| compound | space group | functional | result | experiment |
|---|---|---|---|---|
| LaPtP(10-12) slab | No. 194 | r2SCAN | γ_surf 1.2 J/m2 | - |
| SmCuAs2(102) slab | No. 129 | r2SCAN | adsorption energy of intact NH3 (r²SCAN) -0.99 eV | - |
| BN: monolayer hexagonal BN with 1 O added, and 2 B and 1 N removed, structure 0bafca | - | PBEsol | net change in energy since the start -0.94 eV | - |
| Si: the Si(001) surface with 1 N and 1 H added, and 3 Si removed, structure 7ea3ee | - | PBEsol | net change in energy since the start 1.08 eV | - |
| ZrNiGa(11-21) slab | No. 189 | r2SCAN | adsorption energy of intact CH4 (r²SCAN) -0.24 eV | - |
| Pt2Cu | No. 139 | PBE | average volume per atom 14 Å3/atom | - |
| Ca2SiO4 | No. 33 | r2SCAN | ΔE_f -3.3 eV/atom | Ca2SiO4 (β, P21/c): formation enthalpy = -551.1 kcal/mol (298 K) |
| Rb2In2HfO6 | No. 12 | r2SCAN | computed energy gap 3.2 eV | - |
| ilmenite-type ZnTiO3 | No. 148 | HSE06 | computed smallest direct gap 4.79 eV | band gap = 3.1 eV |
| AcZnSi | I41md | r2SCAN | computed energy gap 0.0 eV | - |
| α-TiNBr | - | r2SCAN+rVV10 | average volume per atom 18 Å3/atom | volume = 18.26 Å³/atom (diffraction) |
| NaCl-type CsF | - | HSE06 | computed smallest direct gap 7.49 eV | - |